According to PBEsol, rhombohedral Ba₂AgO₂Cl in R-3m has a calculated density of 4.954 g/cm3, a mean nearest-neighbour distance of 2.393 angstrom, a length of lattice vector a of 4.210 angstrom, a c lattice constant of 29.49 angstrom and a mean Ag-site bond distance (CN = 2) of 2.006 angstrom.

At the r2SCAN level, cubic SrRuO₃ shows a mean atomic volume of 12.2 Å3/atom. As measured, SrRuO3 (Pnma) has a volume of 12.08 Å³/atom (diffraction).

At the r2SCAN-L level, orthorhombic TaNbAsP in Pmm2 (under biaxial strain of -2% in the (001) plane) shows a DOS near E_F (about ±0.2 eV) of 0.135 states/eV per atom, an energy difference ΔE with respect to the unstrained lattice of 15.42 meV/atom and an average in-plane stress (tensile positive) of -7.245 GPa.

According to rev-vdW-DF2, orthorhombic LiSi₂P₃ in Imm2 has an aggregate shear-wave velocity V_S of 4.056 km/s and a Debye temperature from elastic constants of 501.6 K.